First-principles data

With r2SCAN, we obtain for Mg2Pt4Si3 (Cmce) a calculated energy band gap of 0.00 eV.

With HSE06, we obtain for β-Y2Si2O7 (C2/m) a calculated energy band gap of 6.60 eV.

With HSE06, we obtain for Ba8Sb4H2O (I4/mmm) a calculated energy band gap of 1.18 eV.

With r2SCAN, we obtain for TiCu2P (I4_1/amd) a calculated energy band gap of 0.00 eV.

With r2SCAN, we obtain for CoIn2 (Fm-3m) a calculated energy band gap of 0.00 eV.

Calculations on MgCdTi2O6 (R3) with HSE06 yield a calculated energy band gap of 4.84 eV.

Calculations on RaCd2P2 (P-3m1) with HSE06 yield a calculated energy band gap of 1.24 eV.

With HSE06, we obtain for PbSnTe2 (P4/mmm) (remark: without spin-orbit coupling) a calculated energy band gap of 0.28 eV.

Calculations on ordered Hf0.875Ti0.125O2 (P1) with HSE06 yield a calculated energy band gap of 4.90 eV.

Calculations on Sc2(SeO3)3 (P6_3/m) with HSE06 yield a calculated energy band gap of 5.71 eV.

With r2SCAN, we obtain for SrZnGe2 (Cmcm) a calculated energy band gap of 0.00 eV.

Calculations on C2N2 (Pbca) with r2SCAN yield a calculated energy band gap of 5.15 eV.

Calculations on CdAs2O6 (P-31m) with GW (G0W0@r2SCAN) yield a calculated energy band gap of 4.86 eV.

Calculations on Cs2Ca2TeO6 (C2/m) with HSE06 yield a calculated energy band gap of 4.40 eV.

With HSE06, we obtain for SrAg2SiS4 (I222) a calculated energy band gap of 1.69 eV. Experiment gives SrAg2SiS4 (tetragonal Ag2BaGeS4 type, I-42m) a band gap of 2.08 eV (powder, diffuse reflectance).

With DD-RSH-CAM with spin-orbit coupling, we obtain for petedunnite (CaZnSi2O6) (C2/c) a calculated energy band gap of 8.31 eV.

With r2SCAN, we obtain for Na4Mg(SCN)6 (P-31c) a calculated energy band gap of 4.90 eV.

Calculations on Ca3SiBr2 (Immm) with r2SCAN+rVV10 yield a calculated energy band gap of 0.27 eV.

Calculations on NiCrO4 (P2/c) with HSE06 yield a calculated energy band gap of 1.77 eV.

Calculations on mullite-type Al5O6(BO3) with evGW0 yield a calculated energy band gap of 8.67 eV.

Calculations on Mg2Ge2SbP3 (C2) with HSE06 yield a calculated energy band gap of 1.62 eV.

With r2SCAN, we obtain for Ag2HfTeO6 (R3) a calculated energy band gap of 1.18 eV.

With GW (G0W0@r2SCAN), we obtain for Zn2Sb2O7 (Fd-3m) a calculated energy band gap of 3.59 eV.

Calculations on BaSrAuN (R3m) with HSE06 yield a calculated energy band gap of 1.26 eV.

With HSE06, we obtain for BiInTe2 (R-3m) (remark: without spin-orbit coupling) a calculated energy band gap of 0.00 eV.

Calculations on Li6Sn2O7 (C2/c) with HSE06 yield a calculated energy band gap of 4.05 eV.

Calculations on BaLaMgRuO6 (R3) with HSE06 yield a calculated energy band gap of 2.45 eV.

With G0W0 with spin-orbit coupling, we obtain for Sr2CdTeO6 (C2/m) a calculated energy band gap of 4.06 eV. Measurements on Sr2CdTeO6 (P21/c) find a band gap of 3.8 eV (powder, diffuse reflectance).

With HSE06, we obtain for Ag2CdSiS4 (Pmn2_1) a calculated energy band gap of 2.21 eV. Experimentally, Ag2CdSiS4 (Pmn21) has a band gap of 2.56 eV (powder, diffuse reflectance).

With G0W0 with spin-orbit coupling, we obtain for BeGeP2 (I-42d) a calculated energy band gap of 1.78 eV.

With HSE06, we obtain for Ca3UAs4 (I4/mmm) a calculated energy band gap of 1.03 eV.

Calculations on Ag4TeS5 (I4/m) with r2SCAN yield a calculated energy band gap of 0.00 eV.